Benchmark for Sm3AuO6 (P-1)

Volume
- experiment: 14.46 Å³/atom (diffraction)
- calculated, PBE: 14.81 Å³/atom
- calculated, r²SCANh: 14.37 Å³/atom
- calculated, r2SCAN: 14.45 Å³/atom
- calculated, HSE06: 14.42 Å³/atom